First-principles data

EAM (force field) gives Mo4W3 in R3m (uniaxially strained by +0.75% along [0001]) a cell volume per atom of 16 Å³/atom.

DFT (r2SCAN) gives SiGe in P-3m1 a cell volume per atom of 21 Å³/atom.

DFT (PBEsol) predicts that NdBa2SbO6 in R-3 has a cell volume per atom of 16 Å³/atom. As measured, NdBa2SbO6 (Fm-3m) has a volume of 15.59 Å³/atom (diffraction).

DFT (PBEsol) predicts that FeSi-type RuGe has a cell volume per atom of 14 Å³/atom.